First-principles data

WBO4 in I41/amd (temperature: 300, grain: 20) was studied in r2SCAN+U (remark: without scattering by spins), where its largest eigenvalue of κ_lat (r2SCAN+U, phonon BTE, T = 300 K) equals 57.57 W/mK, its κ_l,avg (300 K, isotopically pure, BTE, r²SCAN+U) equals 46.15 W/mK, its κ_ph,a (300 K, r2SCAN+U BTE) equals 39.42 W/mK, its lattice thermal conductivity along the b axis at 300 K (BTE, r2SCAN+U) equals 39.42 W/mK and its lattice thermal conductivity along the c axis at 300 K (BTE, r2SCAN+U) equals 57.57 W/mK.
Within DFT (PBEsol), cubic Ti4As3 in I-43d is found to have a ρ_calc of 6.32 g/cm3, an energy above the convex hull of competing phases of 6 meV per atom and an electronic DOS g(E_F) of 0.82 per eV per atom.
hexagonal Ti2ScB6 in P6/mmm was studied in DFT (PBEsol), where its ρ(300 K) equals 6.2 μΩ cm.
rhombohedral BiPbTe4 in R-3m (temperature: 600, bands: hse06, carriers: holes, doping: 19) was studied in AMSET without the carriers' screening of phonons (r2SCAN's bands fitted to HSE06's, with spin-orbit coupling), where its hole mobility at 600 K (AMSET) equals 12 cm²/(V s), its μ_h (AMSET, 600 K, second-best axis) equals 17 cm²/(V s), its fraction of hole scattering due to polar phonons in the pure crystal at 600 K equals 84 %, its Fröhlich scattering rate for holes in the pristine material at 600 K equals 113.3 per ps, its μ_h (p = 10¹⁹ cm⁻³, 600 K, AMSET) equals 11 cm²/(V s) and its AMSET electrical conductivity at 600 K for a hole concentration of 10¹⁹ cm⁻³ equals 29 S/cm.
Within r2SCAN+U, Er2Mo2O7 in I41/a is found to have a bulk modulus K of 202 GPa.
hexagonal SnHfC6 in P63mc was studied in DFT (r2SCAN), where its bulk modulus K equals 28 GPa.
cubic Ge4NbN7 in F-43m was studied in DFT (r2SCAN), where its formation enthalpy equals -0.18 eV/atom.
AlMoO4 in C2/m was studied in an independent-particle absorption spectrum (r2SCAN, shifted to G0W0's gap), where its theoretical absorption onset relative to the band gap equals 0.18 eV, its birefringence at 589 nm equals 0.569 and its n at 589 nm equals 2.57.
cubic Pt2Hf (210) in Fm-3m was studied in DFT (r2SCAN) (remark: perhaps lowered by a distortion), where its E_surf equals 1.08 J m⁻².
monoclinic ordered Cs2Te1.5S1.5 in P21 was studied in r2SCAN+rVV10, where its ρ_calc equals 4.39 g/cm3, its energy above the convex hull of competing phases equals 17 meV per atom and its E_coh equals 2.98 eV/atom.
Within Boltzmann equation in r2SCAN, scheelite-type MoSrO4 in I41/a is found to have a fractional contribution of intermode tunnelling to κ_ph at T = 300 K from the phonon Boltzmann equation in r2SCAN of 7.44 %, a lattice thermal conductivity anisotropy ratio κ_max/κ_min at 300 K (BTE, r2SCAN) of 1.17, a 300 K lattice thermal conductivity (LTC) in the lowest-κ direction from r2SCAN Boltzmann transport calculations of 3.32 W/mK, an average frequency-normalised phonon linewidth at 300 K (Boltzmann transport, r2SCAN) of 2.12 % and a r2SCAN direction-averaged lattice thermal conductivity κ_L at 300 K of 3.7 W/mK. Experimentally, it has a thermal conductivity of 4.2 W/(m K) (in the basal plane, 300 K).
orthorhombic ordered GeSe0.5S0.5 in Pmc21 (temperature: 300) was studied in derived from AMSET without the carriers' screening of phonons (r2SCAN's bands fitted to HSE06's, with spin-orbit coupling), and from the phonons' Boltzmann equation (r2SCAN+rVV10), where its maximum n-type thermoelectric figure of merit at 900 K (κ_L scaled from 300 K) equals 1.33.
Within r2SCAN+rVV10, triclinic Re8Hg3Se16 in P-1 is found to have a bulk modulus K of 45 GPa.
monoclinic V2Ti3O11 in C2/c was studied in r2SCAN+U, where its magnetic moment equals 0.00 μ_B/atom.
Within r2SCAN+rVV10, rhombohedral CF7NO in R3m is found to have a mean atomic volume of 13.5 Å³ per atom.
Within DFT (r2SCAN), the (13-1) surface of NaAu3Hf2O6 in C2/m is found to have an E_surf of 0.86 J m⁻².
Within DFT (r2SCAN), tetragonal W8Pr4Si8C3 in P4/mmm (remark: 4f moments left out) is found to have a magnetic moment of 0.00 μ_B/atom.
Within DFT (r2SCAN), rhombohedral Mg4GeS5 in R-3m is found to have a formation enthalpy of -1.34 eV/atom.
Within DFT (r2SCAN), cubic VNb7C8 in Fm-3m is found to have a largest site-resolved magnetic moment of 0.99 μB, a net magnetization of 0.05 T, an abs((N_↑ − N_↓)/(N_↑ + N_↓)) at E_F of 1 % and an energy of the lowest non-ferromagnetic order relative to the ferromagnetic state of 37 meV per magnetic atom.
rhombohedral PbGe2Te4 in R-3m was studied in rev-vdW-DF2, where its magnetic moment equals 0.00 μ_B/atom.
Within derived from displacements and Berry phases for the dielectric response (r2SCAN), YTiRuO6 in C2/m is found to have an ω_min of the polar optical modes of 142 cm⁻¹.
Within r2SCAN+rVV10, hexagonal SnSb2Te4 in P63mc (temperature: 300) is found to have a phonon thermal conductivity κ_ph in the direction where it is highest, from the Boltzmann equation with r2SCAN at 300 K of 1.40 W/mK, a Tr(κ_L)/3 of the isotopically pure material at 300 K (BTE, r2SCAN functional) of 1.08 W/mK, a Γ_4ph/Γ_total of heat-carrying phonons at 300 K (r2SCAN, BTE) of 10.1 % and a thermal-conductivity-weighted median phonon mean free path at 300 K from r2SCAN BTE calculations of 9.1 nm.
Within DFT (r2SCAN), Cs5TlSc2(BO3)4 in P1 is found to have a G of 9 GPa and an elastic modulus (E) of 25 GPa.
orthorhombic CdTlAsSe3 in Pmn21 was studied in hybrid DFT (HSE06), where its theoretical band gap equals 1.85 eV.